DFT results

Au₂LaGe₂ in #139; DFT-LDA; a-axis length: 4.388 Å; lattice constant c: 10.328 Å [lab value: a = 4.422, c = 10.45 Å (ThCr2Si2-type tetragonal, 300 K, powder XRD)]
rhombohedral perovskite CsGeI₃; rVV10; a-axis length: 8.418 Å; lattice constant c: 10.581 Å [lab value: a = 8.358, c = 10.61 Å (293 K, diffraction)]
GaMnNi₂ in #225; r2SCAN+D3; a-axis length: 5.739 Å [lab value: a = 5.796 Å (L21, polycrystal, 298 K, X-ray diffraction)]
orthorhombic CrAg₂O₄; DFT-LDA; a-axis length: 9.698 Å; unit-cell edge length b: 6.764 Å; lattice constant c: 5.384 Å [lab value: a = 10.063, b = 7.029, c = 5.54 Å (on the paper's own axes)]
NaBH₄ in #137; BEEF-vdW; a-axis length: 4.388 Å; lattice constant c: 5.884 Å [lab value: a = 4.354, c = 5.907 Å (tetragonal, 78 K, body-centred cell, X-ray diffraction)]
Ca₄LaO₁₀B₃ in #8; r2SCAN+rVV10; a-axis length: 8.120 Å; unit-cell edge length b: 15.989 Å; lattice constant c: 3.615 Å; crystallographic angle β: 101.39 degrees [lab value: a = 8.168, b = 16.081, c = 3.63 Å (X-ray diffraction, on the paper's own axes)]
AlNiY in #189; DFT (r2SCAN); a-axis length: 6.926 Å; lattice constant c: 3.905 Å [lab value: a = 7.039 Å (single crystal, single-crystal X-ray diffraction)]
FeSi-type OsSi; MS2; a-axis length: 4.733 Å [lab value: a = 4.729 Å (cubic)]
chalcocyanite (CuSO₄); r2SCAN0; a-axis length: 8.377 Å; unit-cell edge length b: 6.661 Å; lattice constant c: 4.809 Å [lab value: a = 8.39, b = 6.69, c = 4.83 Å (diffraction, on the paper's own axes)]
Ba2Cu3O4Cl2 in I4/mmm; optB88-vdW; a-axis length: 5.551 Å; lattice constant c: 13.871 Å [lab value: a = 5.514, c = 13.824 Å (polycrystal, 298 K, XRD Rietveld refinement)]
L12 Al₃Li; r2SCAN0; a-axis length: 4.000 Å [lab value: a = 4.01 Å (δ' (L1_2), precipitate in Al-Li alloys)]
Mo; r2SCAN+D4; a-axis length: 3.144 Å [lab value: a = 3.141 Å (bcc, 293 K)]
chalcopyrite MgSiP₂; DFT (r2SCAN); a-axis length: 5.714 Å; lattice constant c: 10.192 Å [lab value: a = 5.72, c = 10.12 Å (chalcopyrite, 298 K)]
SnCu₂Tl₂S₄ in #72; r2SCAN+rVV10; a-axis length: 5.266 Å; unit-cell edge length b: 11.350 Å; lattice constant c: 13.476 Å [lab value: a = 5.379, b = 11.268, c = 13.413 Å (175 K, diffraction, on the paper's own axes)]
SrAuSi3 in I4mm; HSEsol; a-axis length: 4.373 Å; lattice constant c: 9.895 Å [lab value: a = 4.409, c = 9.947 Å]
AlTi₃C₂ MAX phase; r2SCANh; a-axis length: 3.062 Å; lattice constant c: 18.563 Å [lab value: a = 3.08 Å (powder XRD)]
ErPO4 in I41/amd; BEEF-vdW; a-axis length: 6.931 Å; lattice constant c: 6.030 Å [lab value: a = 6.851, c = 5.997 Å (diffraction)]
Cs3Bi2Br9 in P-3m1; vdW-DF3-opt2; a-axis length: 7.879 Å; lattice constant c: 9.791 Å [lab value: a = 7.985 Å (layered vacancy-ordered triple perovskite, powder XRD)]
NaH₃Se₂O₆ in #14; DFT (r2SCAN); a-axis length: 5.794 Å; unit-cell edge length b: 4.848 Å; lattice constant c: 11.549 Å; crystallographic angle β: 118.22 degrees
galena (PbS) in Fm-3m; revPBE; a-axis length: 6.062 Å [lab value: a = 5.94 Å (295 K, synchrotron X-ray powder diffraction)]
Mo₁₀Ag₆O₃₃ in #2; revPBE (remark: it relaxed far from the starting structure); a-axis length: 7.719 Å; unit-cell edge length b: 9.309 Å; lattice constant c: 14.088 Å; α: 82.26 degrees; crystallographic angle β: 88.28 degrees; unit-cell parameter γ: 85.23 degrees
SrIn2O4 in Pnma; revPBE; a-axis length: 10.049 Å; unit-cell edge length b: 3.339 Å; lattice constant c: 11.735 Å [lab value: a = 9.809, b = 3.265, c = 11.449 Å (diffraction, on the paper's own axes)]
CsH₂PO₄ in #11; MS2; a-axis length: 4.973 Å; unit-cell edge length b: 6.309 Å; lattice constant c: 7.973 Å; crystallographic angle β: 109.04 degrees [lab value: a = 7.899, b = 6.325, c = 4.89 Å (200 K, experimental value quoted from Frazer et al., on the paper's own axes)]
CsCl-type CuY; RPBE; a-axis length: 3.522 Å [lab value: a = 3.476 Å (CsCl type, 298 K)]